Calculated properties

formula; space group; method; average volume per atom [A^3/atom]; measured
CaO6PoRa2; Fm-3m, #225; r2SCAN; 16; -
fcc terbium trihydride; -; r2SCAN; 9; -
jeppeite (K2Ti6O13); C2/m; r2SCAN; 13; volume = 12.73 Å³/atom (diffraction)
AsRuSb; P21/c, #14; r2SCAN; 19; -
C10H11ClO4S; P21, #4; r²SCAN+rVV10; 10; -
ScPd9In2; P4/mmm; r2SCAN; 16; -
BaGa5Rh2; Immm, #71; r2SCAN; 20; -
CaSi2Zn; Cmcm, #63; r2SCAN; 19; -
Ga2GeSr8; C2/m, #12; r2SCAN; 38; -
sodium magnesium fluoride; Pm-3m, #221; r2SCAN; 12; NaMgF3 (Pnma): volume = 11.29 Å³/atom (diffraction)
GeSe3Y4; I4/mmm, #139; r2SCAN; 24; -
NbNiTi; Ima2, #46; r2SCAN; 15; -
KNbO6Y2; C2/m, #12; r2SCAN; 14; -
CoGe2Np; Cmcm, #63; r2SCAN; 18; -
Cs4Ca3InBr12; Im-3m; r²SCAN+rVV10; 36; -
B2 plutonium monotelluride; -; r²SCAN+rVV10; 28; PuTe (Fm-3m): volume = 29.09 Å³/atom (diffraction)
Ag2Cl6K2Ni; C2/m, #12; r²SCAN+U+rVV10; 28; -
BeRbS3Sc; Cmcm, #63; r2SCAN; 22; -
F6PuRb2; P-3m1, #164; r²SCAN+U; 18; -
Ni2Y2Zn15; R-3m, #166; r2SCAN; 15; -
LaSe4Y3; P63/mmc, #194; r²SCAN+rVV10; 25; -
HfMnP; Pnma; r2SCAN; 14; -
Rb2U3SnS8; R3m; r²SCAN+rVV10; 32; -
Ni6Sb; R-3m, #166; r2SCAN; 12; -
CsSe4Tb; P4/nbm, #125; r²SCAN+rVV10; 29; -
UIr2Ge2; P4/nmm; r2SCAN; 18; -
Au8Ca2Sn; C2/m, #12; r2SCAN; 21; -
Ba2Cu2O8PbTl2; I4/mmm, #139; r2SCAN; 15; -
Ag3AuSc2; P4mm, #99; r2SCAN; 18; -
La5Te4Tl; I4/m, #87; r²SCAN+rVV10; 34; -
CCl18Cs2Sc7; R-3, #148; r²SCAN+rVV10; 24; -
CoF4Zn; C2/c, #15; r²SCAN+U; 11; -